In experiments on unstrained UCoAl4 (P-62m), a = 9.161, c = 4.114 Å (293 K, diffraction). We ran PBEsol on UCoAl4 in P-62m, hexagonal (+1% uniaxial strain along [0001]) and found that its lattice constant a is 9.017 Å, its lattice constant c is 4.101 Å, its density is 6.985 g/cm³, its mean distance to the nearest neighbour is 2.539 Å, its shortest distance from Co to its first shell of neighbours is 2.325 Å and its longest distance from Co to its first shell of neighbours is 2.730 Å.
When LiY2RuO6 in C2/m, monoclinic (at 20 GPa) is calculated with HSE06, the lattice constant a is 9.136 Å, the lattice constant b is 5.099 Å, the lattice constant c is 5.277 Å, the density is 6.383 g/cm³, the mean distance to the nearest neighbour is 1.943 Å and the shortest distance from O to its first shell of neighbours is 1.883 Å.
When Pt2AgCu3 in P4/mmm is calculated with r2SCAN, the lattice constant a is 2.783 Å, the lattice constant c is 10.64 Å, the density is 13.88 g/cm³ and the mean distance to the nearest neighbour is 2.631 Å.
We ran r²SCAN+D3(BJ) on Hf2Sn3Se10 in C2/m, monoclinic (+0.75% biaxial strain in the (001) plane) and found that its lattice constant a is 14.13 Å, its lattice constant b is 3.815 Å, its lattice constant c is 14.69 Å, its density is 6.307 g/cm³, its mean distance to the nearest neighbour is 2.688 Å and its shortest distance from Se to its first shell of neighbours is 2.670 Å.
When NbMoAl6 in P4/mmm, tetragonal is calculated with r2SCAN, the lattice constant a is 3.809 Å, the lattice constant c is 8.443 Å, the density is 4.754 g/cm³ and the mean distance to the nearest neighbour is 2.694 Å.
Measurements on Co2N (Pnnm) find a = 4.344, b = 4.606, c = 2.853 Å (diffraction, on the paper's own axes) and a density of 7.66 g/cm³ (X-ray density). We ran r2SCAN on Co2N in Pnnm, orthorhombic and found that its lattice constant a is 4.206 Å, its lattice constant b is 4.559 Å, its lattice constant c is 2.798 Å, its density is 8.163 g/cm³, its mean distance to the nearest neighbour is 1.864 Å and its shortest distance from Co to another atom is 1.864 Å.
When Ti8C2N3 in C2/m, monoclinic (+1.5% biaxial strain in the (001) plane) is calculated with r2SCAN, the lattice constant a is 10.65 Å, the lattice constant b is 6.141 Å, the lattice constant c is 5.150 Å, the density is 4.725 g/cm³, the mean distance to the nearest neighbour is 2.099 Å and the shortest distance from N to its first shell of neighbours is 2.090 Å.
When In3GaN3Sb in P3m1 (+1.5% uniaxial strain along [0001]) is calculated with r²SCAN+rVV10, the lattice constant a is 3.359 Å, the lattice constant c is 15.24 Å, the density is 6.444 g/cm³, the mean distance to the nearest neighbour is 2.165 Å, the shortest distance from N to its first shell of neighbours is 1.924 Å and the longest distance from N to its first shell of neighbours is 2.214 Å.
We ran r2SCAN on La4As2SSe2 in C2/m (+1% uniaxial strain along [010]) and found that its lattice constant a is 16.29 Å, its lattice constant b is 4.442 Å, its lattice constant c is 7.454 Å, its density is 5.660 g/cm³, its mean distance to the nearest neighbour is 2.961 Å and its shortest distance from S to its first shell of neighbours is 2.852 Å.
When Ag2B2S3Se in C2, monoclinic (C2 order with 54% unlike pairs) is calculated with HSE06, the lattice constant a is 10.57 Å, the lattice constant b is 5.470 Å, the lattice constant c is 5.676 Å, the density is 5.118 g/cm³ and the mean distance to the nearest neighbour is 2.105 Å.
When PdAgBr6 in C2/m, monoclinic is calculated with r²SCAN+D3(BJ), the lattice constant a is 6.571 Å, the lattice constant b is 10.74 Å, the lattice constant c is 6.691 Å, the density is 5.058 g/cm³, the mean distance to the nearest neighbour is 2.512 Å and the β of the conventional cell is 105.4 °.
We ran r2SCAN on TaNb5W4Mo2 in I4mm, tetragonal and found that its lattice constant a is 4.557 Å, its lattice constant c is 19.38 Å, its density is 12.98 g/cm³ and its mean distance to the nearest neighbour is 2.788 Å.